Experimentally, As2Se3 (phase not stated) has a smallest direct gap of 2.0 eV (single crystal, 300 K, optical absorption).
Q: What does HSE06+D3(BJ) give for As2Se3 (space group R-3m)?
A: The computed smallest direct gap is 0.518 eV.

As measured, LiAg (Pm-3m) has a volume of 15.90 Å³/atom (diffraction).
Q: What does PBE give for LiAg (space group I41/amd)?
A: The volume is 16.4 Å³/atom.

Task: estimate the r²SCAN result for a neutral Cd-on-Pb antisite in PbCdNa2 (space group F-43m) (32 atoms/cell).
Answer: density of states within about 0.4 eV of the Fermi level 0.175 states/eV per atom

Q: What does PET-OMat-S (machine-learned potential) give for AlWAs (space group I4mm)?
A: The energy of formation is -0.08 eV/atom.

Task: estimate the PBEsol result for W5Nb3 (space group Im-3m).
Answer: highest zone-centre vibration of the computed cell 264.2 cm⁻¹, energy of mixing from Nb and W in the Im-3m structure -56.30 meV/atom, Poisson's ratio (Hill average) 0.315, longitudinal speed of sound in a polycrystal 5.233 km/s, transverse speed of sound in a polycrystal 2.719 km/s and elastic Debye temperature 357.5 K

Task: estimate the PBE result for Zn3PbSn2As3P3 (space group Pmm2).
Answer: density of states within about 0.4 eV of the Fermi level 0.064 states/eV per atom and energy of mixing from Zn3PbSn2P6 and Zn3PbSn2As6 in the P-4m2 structure 7.348 meV/atom

Task: estimate the PBE result for ZrHfGe2O8 (space group I-4m2).
Answer: mean electron mass 0.49 m_e

Task: estimate the PBEsol result for Ir2MoZrSi2 (space group Pmn21).
Answer: density of states within about 0.4 eV of the Fermi level 0.570 states/eV per atom